Calculated properties

Cu2ZnGeTeS3 (Cm), temperature: 900, carriers: electrons, doping: 19 by r2SCAN's bands with HSE06's correction to the gap (with spin-orbit coupling) => theoretical band-gap energy (incl. SOC) 1.16 eV
HgZn₂Se₃ (#44), temperature: 300, bands: hse06, carriers: holes, doping: 19 by derived from HSE06 and from r2SCAN's bands fitted to HSE06's (with spin-orbit coupling) => theoretical band-gap energy (incl. SOC) 1.22 eV
ZnIn2SnP4 (I-4), temperature: 600, carriers: electrons, doping: 19 by r2SCAN's bands with HSE06's correction to the gap (with spin-orbit coupling) => theoretical band-gap energy (incl. SOC) 1.49 eV
TiSn₇O₁₆ (#71) by HSE => theoretical band-gap energy (incl. SOC) 3.48 eV, density ρ 6.65 g/cc, E_hull (compound itself excluded from the hull) 17 meV/atom
SrCu₂O₂ (#141), temperature: 600, carriers: electrons, doping: 19 by r2SCAN+U => theoretical band-gap energy (incl. SOC) 2.42 eV [observed: SrCu2O2 (I41/amd): band gap 3.3 eV]